SnGeSe2S2 [P2/m]
functional: optB88-vdW
volume: 23.7 Å³/atom

ordered NbS0.5Se1.5, 2D sheet
functional: optB86b-vdW
remark: doubtful
density of states within about 0.4 eV of the Fermi level: 0.673 states/eV per atom

PdNiGeSi [Pmn2_1], (010) facet, 5.7 Å film
functional: PBE
mean distance to the nearest neighbour: 2.376 Å
distance between the film's outermost nuclei: 4.756 Å
shortest distance between two atoms: 2.302 Å

ordered Ga0.5Al1.5O3 [R-3]
functional: HSE06
calculated smallest direct gap: 6.882 eV
experiment: Ga0.5Al1.5O3 (alloy, R-3c): band gap = 7.88 eV (film, XPS energy-loss onset)

low cristobalite (silica), neutral H interstitial (H(i)), 24-atom cell
functional: PBE
remark: doubtful
largest spin moment on one atom: 0.380 μB

beta-mercury sulfide [F-43m], (110) facet, 14.6 Å film
functional: HSE06
ionization energy: 6.02 eV
experiment: HgS (phase not stated): ionisation energy = 5.9 eV (photoelectric threshold)

4H-SiC [P63mc], (10-10) surface, 5.3 Å film, hydrogen-capped
functional: LDA
ionization energy: 5.26 eV

Ba4In2S5Te2 [P4/mbm], (100) surface, 8.5 Å film
functional: PBE
electron affinity: 2.86 eV